- Cu2SnTe3 (Imm2), P = 4.5 GPa: PET-OMat-S (machine-learned potential) mean atomic volume 27.1 Å³ per atom
- LuTiSi (P4/nmm): r2SCAN+SOC mean atomic volume 19.3 Å³ per atom
- fergusonite LaNbO4 (C2/c), +0.8% uniaxial strain along [001]: SevenNet-0 (machine-learned potential) mean atomic volume 14.5 Å³ per atom; vs experimental value: unstrained LaNbO4 (C2/c): volume 13.85 Å³/atom (diffraction)
- In2Ga4AlN7 (Imm2): r2SCAN+rVV10 mean atomic volume 12.2 Å³ per atom
- Nb4AlC2P (P-6m2): PET-MAD-S 1.6 (machine-learned potential) mean atomic volume 14.2 Å³ per atom
- PtNiGe2Si2 (R-3m): GGA-PBEsol mean atomic volume 15.6 Å³ per atom
- Hf3Si5 (P-62m): MS0 mean atomic volume 16.1 Å³ per atom
- NiAs-type AlAs, biaxial ε∥ = -1.2%, (0001) plane: GGA-PBEsol mean atomic volume 17.8 Å³ per atom; vs experimental value: unstrained AlAs (F-43m): volume 22.67 Å³/atom (diffraction)
- K2Te (P4/nmm): PET-OMAD-S (machine-learned potential) mean atomic volume 40.6 Å³ per atom; vs experimental value: K2Te (Fm-3m): volume 45.15 Å³/atom (diffraction)
- NbVFe (Imma), +2.4% biaxial strain in the (010) plane: GGA-PBEsol mean atomic volume 13.8 Å³ per atom
- VRh2Ag (Ama2): HSE mean atomic volume 14.5 Å³ per atom
- Mg2NbPd3 (P4/mmm): r²SCAN mean atomic volume 15.7 Å³ per atom
- Ag2AuTlTiSe4 (P-42m): r²SCAN mean atomic volume 28.5 Å³ per atom
- pseudobrookite-type Al2TiO5, -1.2% axial strain in the [010] direction: r²SCAN mean atomic volume 10.1 Å³ per atom
- Cs2Cd2SSe2 (C2/m): r²SCAN mean atomic volume 33.9 Å³ per atom
- TiGeO4 (Pmc21): GGA-PBEsol mean atomic volume 13.3 Å³ per atom
- Sc2Ti4O11 (C2/m): r2SCAN+D3(BJ)-ATM mean atomic volume 11.7 Å³ per atom
- TaAu5 (C2/m): r2SCAN+SOC mean atomic volume 17.5 Å³ per atom
- GaAl2P2Sb (I-4m2): GGA-PBEsol mean atomic volume 22.9 Å³ per atom
- Ba3SrN4Br2 (P1): HSE mean atomic volume 24.1 Å³ per atom
- Ag2CdSiSeTe3 (Cm): BEEF-vdW mean atomic volume 31.7 Å³ per atom
- Ag5In (P-62m): r2SCAN+rVV10 mean atomic volume 17.6 Å³ per atom
- Cd2SnSiP4 (I-4): mBEEF mean atomic volume 23.4 Å³ per atom
- Cd2PdCuP2 (P-6m2): GGA-PBEsol mean atomic volume 17.1 Å³ per atom
- NbPd4 (I4/m): LDA mean atomic volume 14.5 Å³ per atom
- Sn7S2SeTe4 (R3m): GGA-PBEsol mean atomic volume 28.0 Å³ per atom
- HfFeGa5 (P4/mmm): HSE mean atomic volume 15.8 Å³ per atom
- CdHg3S3Te (R3m): PET-MAD-S 1.6 (machine-learned potential) mean atomic volume 28.2 Å³ per atom
- NbMoSi2 (P3m1): GGA-PBEsol mean atomic volume 15.2 Å³ per atom
- Ni2AuSn (I4/mmm): PET-OMat-S (machine-learned potential) mean atomic volume 14.8 Å³ per atom
- LuNiZn4 (P-6m2): r²SCAN mean atomic volume 15.3 Å³ per atom
- As2S3 (C2/m): rev-vdW-DF2 mean atomic volume 21.2 Å³ per atom; vs experimental value: As2S3 (P21/c): volume 23.14 Å³/atom (diffraction)